Formula & Symmetry & Case & Functional & Remark & Result & experimental value \\
\hline
(110)-oriented Hf$_5$Te$_4$ surface & I4/m, no. 87 & 15.0 Å thin film & N12 & - & density of electronic states g(E) within roughly 0.2 eV on either side of the Fermi level 0.562 states/eV per atom & - \\
rutile-type chromium dioxide & - & - & MS2 & - & density of electronic states g(E) within roughly 0.2 eV on either side of the Fermi level 0.147 states/eV per atom; spin polarization near the Fermi level 100 %; maximum atom-resolved spin moment 2.080 μ_B & - \\
(10$\bar{1}$0)-oriented ordered Sr$_{0.5}$Ca$_{0.5}$F surface & R$\bar{3}$m, no. 166 & 11.8 Å thin film & DFT (LDA) & doubtful: it includes the strain energy of another functional's geometry & surface formation energy 0.84 J/m2 & - \\
CoNi2Au3Sn6 & C2/m & - & DFT (LDA) & doubtful: it includes the strain energy of another functional's geometry & ΔH$_f$ -0.27 eV per atom & - \\
(010)-oriented AuCaSrZn surface & Amm2, no. 38 & 6.5 Å thin film & DFT-PBEsol & - & surface formation energy 0.70 J/m2 & - \\
RhPt2Zn & - & (100) film, about 8 Å thick ({110} on the underlying tetragonal axes) & hybrid DFT (HSE06) & doubtful & work function φ 5.10 eV & - \\
D019 Fe3Sn & P63/mmc & Mg substituting for Sn, 1 in 6 & PBEsol+DMFT & - & maximum long-time d-shell magnetic moment in the paramagnetic phase 1.997 μ_B; maximum instantaneous local moment of a d shell 2.432 μ_B & - \\
(100)-oriented barium yttrium tantalate surface & I4/m, no. 87 & 5.9 Å thin film & hybrid DFT (HSE06) & - & calculated direct gap E$_g$,dir 4.697 eV & bulk Ba2YTaO6 (Fm-3m): band gap 4.6 eV (powder, diffuse reflectance) \\
HfMn$_8$Ta$_3$ & P3m1, no. 156 & Co$_{\mathrm{Mn}}$ center (site 4 of 4), 12.5% Co-doped & DFT-PBEsol & - & density of electronic states g(E) within roughly 0.4 eV on either side of the Fermi level 1.338 states/eV per atom; spin polarization near the Fermi level -2.60 %; net spin magnetization integrated over the cell 0.459 μ_B; maximum atom-resolved spin moment 0.297 μ_B & - \\
(100)-oriented BrCl$_2$LiMg surface & P2$_1$/m, no. 11 & 12.5 Å thin film & r2SCAN+rVV10 & - & surface formation energy 0.35 J/m2 & - \\
Br$_6$CsSbSr & P312, no. 149 & - & hybrid DFT (HSE06) & - & calculated band gap E$_g$ 3.92 eV & - \\
YAlN2 & Pna21 & (010) surface, 10.5 Å film & HISS+SOC & doubtful: it includes the strain energy of another functional's geometry & surface formation energy 1.59 J/m2 & - \\